Simulation summary

We ran N12 on Ag1 Sn1 Sr1 Zn2 [Imm2, #44] and found that its DOS near EF (about ±0.2 eV) is 0.452 states/eV per atom.

We ran r²SCAN on Cr2 F2 O1 Se2 Sr2 [I4/mmm, #139] (at p = 12 GPa) and found that its DOS near EF (about ±0.2 eV) is 0.216 states/eV per atom, its spin polarisation near the Fermi level is 84.15 % and its maximum atom-resolved spin moment is 3.236 μB.

We ran LDA on La3CoAl3Si2 [P-62m] and found that its DOS near EF (about ±0.2 eV) is 0.456 states/eV per atom.

We ran AM05 on Co1 P2 Ru1 Ti1 [I-4m2, #119] (lattice parameters set to ScRuCoP2 values) and found that its DOS near EF (about ±0.2 eV) is 0.640 states/eV per atom.

When In1 Sc2 Zr1 [P4/mmm, #123] is calculated with revTPSS, the DOS near EF (about ±0.2 eV) is 0.943 states/eV per atom and the Fermi velocity averaged over the Fermi surface is 2.958 10⁵ m/s.

We ran HISS on Cu1 Ni1 Si2 Zr1 [I-4m2, #119] and found that its DOS near EF (about ±0.2 eV) is 0.179 states/eV per atom.

We ran r2SCAN+SOC on Ca2 Cu1 Zn3 [R-3m, #166] and found that its DOS near EF (about ±0.2 eV) is 0.500 states/eV per atom.

When Be1 Pb1 Sb2 [I-42d, #122] is calculated with r2SCAN-L, the DOS near EF (about ±0.2 eV) is 0.118 states/eV per atom.

We ran LDA on Mo1 Ru2 Zn1 [Fm-3m, #225] (at p = 10 GPa) and found that its DOS near EF (about ±0.2 eV) is 0.252 states/eV per atom and its Fermi velocity averaged over the Fermi surface is 5.127 10⁵ m/s.

We ran LDA on Hf1 In1 Ti2 [Pmmm, #47] and found that its DOS near EF (about ±0.2 eV) is 1.254 states/eV per atom and its Fermi velocity averaged over the Fermi surface is 2.312 10⁵ m/s.

We ran r2SCAN+SOC on PtCu4 [I4/m] and found that its DOS near EF (about ±0.2 eV) is 0.330 states/eV per atom.

When beta-tungsten diphosphide (under biaxial strain of -2% in the (001) plane) is calculated with WC, the DOS near EF (about ±0.2 eV) is 0.164 states/eV per atom.

When Ga1 Ir2 Mg1 [Fm-3m, #225] is calculated with PBEsol+SOC, the DOS near EF (about ±0.2 eV) is 0.349 states/eV per atom.

When PtPd3 [Pm-3m] (on the lattice of PtNi3) is calculated with LDA, the DOS near EF (about ±0.2 eV) is 1.301 states/eV per atom and the Fermi velocity averaged over the Fermi surface is 3.995 10⁵ m/s.

When Cu1 In1 La2 Si2 [P-6m2, #187] is calculated with HSE06, the DOS near EF (about ±0.2 eV) is 0.447 states/eV per atom.

When Ga5 Mg1 [P-62m, #189] is calculated with PBEsol (remark: doubtful), the DOS near EF (about ±0.2 eV) is 0.366 states/eV per atom.

We ran PBEsol+SOC on Ba1 Mg1 Si1 Sn2 [I-4m2, #119] and found that its DOS near EF (about ±0.2 eV) is 0.315 states/eV per atom.

We ran PBEsol on YPt3P [P4mm] (-1% biaxial strain in the (001) plane) and found that its DOS near EF (about ±0.2 eV) is 0.416 states/eV per atom, its strain energy Es is 3.253 meV atom⁻¹ and its mean biaxial stress (tension positive) is -3.166 GPa.

We ran HSE12s on C1 Si6 Sn3 [Imm2, #44] (biaxially strained by +3% in the (001) plane, cell otherwise fixed) and found that its DOS near EF (about ±0.2 eV) is 0.094 states/eV per atom, its strain energy Es is 22.20 meV atom⁻¹ and its mean biaxial stress (tension positive) is 5.186 GPa.

We ran PBEsol on Al3PN2 [P3m1] and found that its DOS near EF (about ±0.2 eV) is 0.124 states/eV per atom, its polycrystalline shear modulus in the Voigt-Reuss-Hill approximation is 54.74 GPa, its E_VRH is 143.8 GPa, its stiffness matrix element C11 is 193.6 GPa, its stiffness matrix element C12 is 65.02 GPa and its stiffness matrix element C13 is 92.55 GPa.

When TiCu3S4 [P-43m] is calculated with PBEsol (remark: doubtful: the average over energy may be far from the value at the Fermi level itself, and can even change the other way), the DOS near EF (about ±0.2 eV) is 0.964 states/eV per atom.

We ran MGGAC on corundum divanadium trioxide (under biaxial strain of -2% in the (10-10) plane) and found that its DOS near EF (about ±0.2 eV) is 0.362 states/eV per atom, its spin polarisation near the Fermi level is 99.12 % and its maximum atom-resolved spin moment is 1.888 μB. When unstrained V2O3 (R-3c) is measured, the ordered moment is 1.2 μB (for V).

When HfMnAuRh [F-43m] is calculated with OFR2, the DOS near EF (about ±0.2 eV) is 0.651 states/eV per atom, the Fermi velocity averaged over the Fermi surface is 5.411 10⁵ m/s, the spin polarisation near the Fermi level is -18.28 % and the maximum atom-resolved spin moment is 3.957 μB.

When C54 TiSi2 [Fddd] (+2% biaxial strain in the (010) plane, other dimensions held) is calculated with r²SCAN, the DOS near EF (about ±0.2 eV) is 0.360 states/eV per atom, the Drude plasma energy ħω_p averaged over directions is 5.193 eV, the (ρλ)_avg over directions is 12.39 10⁻¹⁶ Ω m², the strain energy Es is 15.75 meV atom⁻¹ and the mean biaxial stress (tension positive) is 8.462 GPa. Measurements on unstrained TiSi2 (Fddd) find a plasma energy of 4.2 eV (Drude fit to optical constants).